DFT results

Nb6C5As (space group P-31m) | r²SCAN | calculated band gap: 0.00 eV
Zn4PbS3Te2 (space group I4/mmm) | WC | density of states within about 0.2 eV of the Fermi level: 0.229 states/eV per atom
C6Cl6 (space group P21/c) | DD-RSH-CAM | calculated smallest direct gap: 6.532 eV
SnCoAg2S4 (space group I-4), -1% biaxial strain parallel to (001) | PBEsol | net magnetic moment: 0.00 μB/atom
Cr2BiTe6 (space group P-31m), spins alternating (11-20) planes | HLE17 | calculated band gap: 0.00 eV
GaAgS2 (space group P-4m2), at the lattice parameters of AgGaSe2 | vdW-DF-cx | elastic constant C33: 52.51 GPa | elastic constant C44: 20.70 GPa | Poisson's ratio (Hill average): 0.239 | longitudinal speed of sound in a polycrystal: 3.642 km/s | transverse speed of sound in a polycrystal: 2.132 km/s | elastic Debye temperature: 240.4 K; vs lab value: unstrained GaAgS2 (I-42d): Poisson's ratio 0.37, Debye temperature 255 K
Lu2SnSe (space group R-3m) | r²SCAN+D3(BJ)-ATM | density of states within about 0.2 eV of the Fermi level: 0.262 states/eV per atom | mean Fermi velocity: 5.465 10⁵ m/s
AgSi2As3 (space group Cc) | PET-OMat-S (machine-learned potential) | volume: 23.1 Å³/atom
TiInTlKCl6 (space group R3), +2% biaxial strain parallel to (11-20) | MACE-MPA-0 (machine-learned potential) | volume: 31.5 Å³/atom
TiIrGe (space group Pnma) | r²SCAN | bulk modulus: 205 GPa
Al2SeSCl2 (space group Pm), +2.4% axial strain in the [010] direction | r²SCAN+D4 | volume: 24.9 Å³/atom
Ni7FeB4 (space group Cmm2), +4.5% shear, axes [001] and [010] | OFR2 | net magnetic moment: 0.18 μB/atom
ScTi2N3 (space group P-3m1) | PBEsol | volume: 9.8 Å³/atom
V5Ru2Fe (space group I4/mmm), +2% uniaxial strain along [001] | r²SCAN | calculated band gap: 0.00 eV
SnCu6Rb2Ge (space group R3m), at the lattice parameters of Rb2Au6SnGe | LDA | calculated band gap: 0.00 eV
TiW2S5Te (space group Cm), +1% biaxial strain parallel to (001) | PET-OMat-S+D3(BJ) (machine-learned potential) | volume: 19.2 Å³/atom
Au4CaP2 (space group Cmmm) | MS2 (remark: doubtful: it includes the strain energy of another functional's geometry) | formation energy: -0.26 eV/atom
SrO2 (space group C2/c), +0.75% shear, axes [010] and [001] | PBEsol (remark: doubtful: the differences between the cells may be largely numerical noise or rounding) | mean electron effective mass: 1.01 m_e
Ga4In2SeS5 (space group Cm), +3.6% shear, axes [010] and [100] | SevenNet-l3i5+D3(BJ) (machine-learned potential) | energy relative to the unstrained cell: 0.973 meV/atom | shear stress: 0.363 GPa
HfCuCd (space group P-62m) | PBEsol | density of states within about 0.2 eV of the Fermi level: 0.742 states/eV per atom
RhCo2Ni2Al5 (space group P4/mmm) | r²SCAN | bulk modulus: 192 GPa
PdZr3Si3 (space group C2/m) | TM (remark: doubtful: it includes the strain energy of another functional's geometry) | formation energy: -1.06 eV/atom
InS (space group I4/mmm), at 0.5 GPa | PBEsol | calculated band gap: 0.00 eV; vs lab value: InS (Pnnm) at ambient pressure: band gap 1.9 eV (single crystal, 300 K, optical measurements)
ZnCdBeSe3 (space group Imm2), -2.4% axial strain in the [010] direction | PBEsol | energy relative to the unstrained cell: 3.236 meV/atom | uniaxial stress, positive in tension: -1.908 GPa